Calculated properties

Crystal	Space group	System	Method	Volume [Å³/atom]	experiment
rhombohedral Ti₂Cr₃Mo	R3̄m	-	HSEsol	14	-
hexagonal RbCsSc₂Se₄	P6̄m2	-	PET-OMAD-S (machine-learned potential)	27	-
orthorhombic Fe₃CoB₂	Fmm2	-	DFT (PBEsol)	9	-
BeZn2Te3	P3m1	at 1.5 GPa	r2SCAN+SOC	26	-
alpha-arsenic telluride	C2/m	-	DFT-LDA	27	volume 28.47 Å³/atom (diffraction)
In2Si2O7	C2/m	-0.8% uniaxial strain along [010]	optB86b-vdW	12	unstrained In2Si2O7 (C2/m): volume 11.89 Å³/atom (300 K, diffraction)
RuO2	Pa-3	-	HSE06 hybrid DFT	9	RuO2 (P42/mnm): volume 10.45 Å³/atom (diffraction)
trigonal Rh₃CuGa₂	P3̄m1	-	r2SCAN meta-GGA	13	-